Simulation summary

We ran DFT-r2SCAN on tetragonal Ag1 Au1 In4 (#123) and found that its shear modulus is 20.2 GPa, its Young's modulus is 54.5 GPa, its Poisson ratio is 0.35, its density is 8.86 g/cm³, its hydrostatic bulk modulus is 60.7 GPa and its universal anisotropy index is 0.25.

When orthorhombic Cu5 Zn3 (#65) is calculated with DFT-r2SCAN, the shear modulus is 40.2 GPa, the Young's modulus is 110 GPa, the Poisson ratio is 0.37, the density is 8.75 g/cm³, the hydrostatic bulk modulus is 140 GPa and the universal anisotropy index is 6.3.

When tetragonal Mg2 O8 Sr1 V2 (#110) is calculated with DFT-r2SCAN, the shear modulus is 51.4 GPa, the Young's modulus is 130 GPa, the Poisson ratio is 0.26, the density is 3.85 g/cm³, the hydrostatic bulk modulus is 90.3 GPa and the universal anisotropy index is 0.07.

As measured, CaMnO3 (Pnma) has a bulk modulus of 173.4 GPa (orthorhombic perovskite, powder, synchrotron XRD in diamond anvil cell). We ran r2SCAN+U on orthorhombic perovskite calcium manganite and found that its shear modulus is 114 GPa, its Young's modulus is 287 GPa, its Poisson ratio is 0.25, its density is 4.61 g/cm³, its hydrostatic bulk modulus is 194 GPa and its universal anisotropy index is 0.06.

We ran DFT-r2SCAN on tetragonal Ag3 Zn1 (#123) and found that its shear modulus is 27.5 GPa, its Young's modulus is 75.9 GPa, its Poisson ratio is 0.38, its density is 9.84 g/cm³, its hydrostatic bulk modulus is 105 GPa and its universal anisotropy index is 3.0.

We ran DFT-r2SCAN on orthorhombic Ag1 As2 Pr1 (#62) and found that its shear modulus is 45.3 GPa, its Young's modulus is 114 GPa, its Poisson ratio is 0.26, its density is 7.43 g/cm³, its hydrostatic bulk modulus is 79.0 GPa and its universal anisotropy index is 0.16.

Measurements on Be3N2 (Ia-3) find a density of 2.709 g/cm³ (α, pycnometric). We ran DFT-r2SCAN on cubic beryllium nitride and found that its shear modulus is 201 GPa, its Young's modulus is 465 GPa, its Poisson ratio is 0.16, its density is 2.74 g/cm³, its hydrostatic bulk modulus is 227 GPa and its universal anisotropy index is 0.03.

When Fe5CoGe6 (P2/m) is calculated with DFT-r2SCAN, the shear modulus is 73.0 GPa, the Young's modulus is 183 GPa, the Poisson ratio is 0.25, the density is 7.40 g/cm³, the hydrostatic bulk modulus is 124 GPa and the universal anisotropy index is 0.21.

When Ta2Pd3S8 (Pbam) is calculated with DFT-r2SCAN, the shear modulus is 21.0 GPa, the Young's modulus is 50.3 GPa, the Poisson ratio is 0.20, the density is 5.74 g/cm³, the hydrostatic bulk modulus is 23.2 GPa and the universal anisotropy index is 2.5.

We ran DFT-r2SCAN on orthorhombic Au1 Ba1 La1 Si3 (#69) and found that its shear modulus is 48.8 GPa, its Young's modulus is 121 GPa, its Poisson ratio is 0.23, its density is 6.39 g/cm³, its hydrostatic bulk modulus is 74.3 GPa and its universal anisotropy index is 0.20.

We ran DFT-r2SCAN on tetragonal Ag1 Ga6 Sr1 (#123) and found that its shear modulus is 22.5 GPa, its Young's modulus is 60.3 GPa, its Poisson ratio is 0.34, its density is 6.29 g/cm³, its hydrostatic bulk modulus is 61.2 GPa and its universal anisotropy index is 0.44.

We ran r2SCAN+rVV10 on monoclinic Ag2 Ba2 S3 (#12) and found that its shear modulus is 16.0 GPa, its Young's modulus is 43.8 GPa, its Poisson ratio is 0.36, its density is 5.55 g/cm³, its hydrostatic bulk modulus is 52.8 GPa and its universal anisotropy index is 11.

When Hf2TiNiRh2Al3 (Amm2) is calculated with DFT-r2SCAN, the shear modulus is 70.0 GPa, the Young's modulus is 184 GPa, the Poisson ratio is 0.31, the density is 8.77 g/cm³, the hydrostatic bulk modulus is 163 GPa and the universal anisotropy index is 0.93.

We ran DFT-r2SCAN on tetragonal Al1 Hf6 Sn1 (#123) and found that its shear modulus is 53.2 GPa, its Young's modulus is 138 GPa, its Poisson ratio is 0.30, its density is 12.1 g/cm³, its hydrostatic bulk modulus is 115 GPa and its universal anisotropy index is 2.5.

When tetragonal Cu1 Ga3 Ti4 (#123) is calculated with DFT-r2SCAN, the shear modulus is 76.6 GPa, the Young's modulus is 192 GPa, the Poisson ratio is 0.25, the density is 6.36 g/cm³, the hydrostatic bulk modulus is 129 GPa and the universal anisotropy index is 0.58.

We ran r2SCAN+rVV10 on cubic Br1 K3 O1 (#221) and found that its shear modulus is 15.2 GPa, its Young's modulus is 37.7 GPa, its Poisson ratio is 0.24, its density is 2.59 g/cm³, its hydrostatic bulk modulus is 24.3 GPa and its universal anisotropy index is 0.69.

When Zr2Te3 (P21/m) is calculated with r2SCAN+rVV10, the shear modulus is 30.2 GPa, the Young's modulus is 74.9 GPa, the Poisson ratio is 0.24, the density is 6.56 g/cm³, the hydrostatic bulk modulus is 47.8 GPa and the universal anisotropy index is 0.50.

Experiment gives C3 Fe7 (P63mc) a density of 7.61 g/cm³ (hexagonal, 300 K) and a bulk modulus of 186 GPa (hexagonal, ferromagnetic, 300 K, powder XRD in diamond-anvil cell). We ran DFT-r2SCAN on hexagonal C3 Fe7 (#186) and found that its shear modulus is 97.7 GPa, its Young's modulus is 259 GPa, its Poisson ratio is 0.32, its density is 7.77 g/cm³, its hydrostatic bulk modulus is 244 GPa and its universal anisotropy index is 0.06.

When C11H17NO3 (P1) is calculated with r2SCAN+rVV10, the shear modulus is 6.3 GPa, the Young's modulus is 15.9 GPa, the Poisson ratio is 0.27, the density is 1.32 g/cm³, the hydrostatic bulk modulus is 10.8 GPa and the universal anisotropy index is 3.6.

When AgTaS2 (P63/mmc) is calculated with DFT-r2SCAN, the shear modulus is 37.0 GPa, the Young's modulus is 99.1 GPa, the Poisson ratio is 0.34, the density is 7.75 g/cm³, the hydrostatic bulk modulus is 99.6 GPa and the universal anisotropy index is 5.5.

When Cu2ZnSiSe2S2 (Fmm2) is calculated with DFT-r2SCAN, the shear modulus is 34.6 GPa, the Young's modulus is 90.5 GPa, the Poisson ratio is 0.31, the density is 4.73 g/cm³, the hydrostatic bulk modulus is 79.0 GPa and the universal anisotropy index is 0.74.

When monoclinic Lu15 O24 Sc1 (#5) is calculated with DFT-r2SCAN, the shear modulus is 75.1 GPa, the Young's modulus is 196 GPa, the Poisson ratio is 0.30, the density is 9.21 g/cm³, the hydrostatic bulk modulus is 164 GPa and the universal anisotropy index is 0.08.

We ran DFT-r2SCAN on monoclinic Ge2 Pt1 Zr2 (#12) and found that its shear modulus is 69.2 GPa, its Young's modulus is 181 GPa, its Poisson ratio is 0.31, its density is 9.57 g/cm³, its hydrostatic bulk modulus is 154 GPa and its universal anisotropy index is 0.38.

We ran DFT-r2SCAN on Y2Ir4Ga3Ge (P-4m2) and found that its shear modulus is 32.4 GPa, its Young's modulus is 91.0 GPa, its Poisson ratio is 0.40, its density is 11.4 g/cm³, its hydrostatic bulk modulus is 159 GPa and its universal anisotropy index is 0.11.

We ran r2SCAN+rVV10 on monoclinic Al2 As4 Ba2 Mg1 (#12) and found that its shear modulus is 29.4 GPa, its Young's modulus is 74.0 GPa, its Poisson ratio is 0.26, its density is 4.74 g/cm³, its hydrostatic bulk modulus is 49.6 GPa and its universal anisotropy index is 0.67.

We ran DFT-r2SCAN on orthorhombic Co3 Ti4 Zn1 (#47) and found that its shear modulus is 77.8 GPa, its Young's modulus is 199 GPa, its Poisson ratio is 0.28, its density is 6.51 g/cm³, its hydrostatic bulk modulus is 148 GPa and its universal anisotropy index is 0.48.

We ran DFT-r2SCAN on monoclinic Co2 Ge4 Tb3 (#12) and found that its shear modulus is 60.2 GPa, its Young's modulus is 150 GPa, its Poisson ratio is 0.25, its density is 8.65 g/cm³, its hydrostatic bulk modulus is 98.0 GPa and its universal anisotropy index is 0.53.

We ran DFT-r2SCAN on orthorhombic Al3 Mo12 Si1 (#47) and found that its shear modulus is 134 GPa, its Young's modulus is 339 GPa, its Poisson ratio is 0.27, its density is 8.73 g/cm³, its hydrostatic bulk modulus is 242 GPa and its universal anisotropy index is 0.17.

When Y3TaO7 (C2221) is calculated with DFT-r2SCAN, the shear modulus is 87.1 GPa, the Young's modulus is 218 GPa, the Poisson ratio is 0.25, the density is 6.35 g/cm³, the hydrostatic bulk modulus is 141 GPa and the universal anisotropy index is 0.36.

We ran DFT-r2SCAN on monoclinic Cu1 Sc3 Si3 (#12) and found that its shear modulus is 76.9 GPa, its Young's modulus is 188 GPa, its Poisson ratio is 0.22, its density is 3.95 g/cm³, its hydrostatic bulk modulus is 112 GPa and its universal anisotropy index is 0.08.

We ran DFT-r2SCAN on monoclinic Ga3 Mg2 Rh2 (#12) and found that its shear modulus is 42.6 GPa, its Young's modulus is 111 GPa, its Poisson ratio is 0.31, its density is 6.63 g/cm³, its hydrostatic bulk modulus is 91.4 GPa and its universal anisotropy index is 1.4.

We ran DFT-r2SCAN on tetragonal In1 Zn1 Zr6 (#123) and found that its shear modulus is 51.2 GPa, its Young's modulus is 131 GPa, its Poisson ratio is 0.28, its density is 7.07 g/cm³, its hydrostatic bulk modulus is 98.4 GPa and its universal anisotropy index is 0.53.